Simulation summary

formula	space group	method	volume per atom [Å^3/atom]	measured
Ag2RbS4V	#121	DFT-PBE	24.9	-
F3ISn2	#59	HSE06+D3	22.3	F3ISn2 (Cmcm): volume 22.97 Å³/atom (diffraction)
NiMnO2(OH)2	Pm	r²SCAN+U+rVV10	8.5	-
Ag2AlBS4	#82	DFT-r2SCAN	18.6	-
BiCrO6Te	#163	r²SCAN+U	12.9	-
BiOF (bismuthyl fluoride)	#87	DFT-PBE	21.0	BiOF (P4/nmm): volume 14.66 Å³/atom (diffraction)
zinc-blende aluminium arsenide	-	DFT-r2SCAN	22.9	volume 22.67 Å³/atom (diffraction)
Bi3I2LiO4	#63	r²SCAN+D4	20.8	-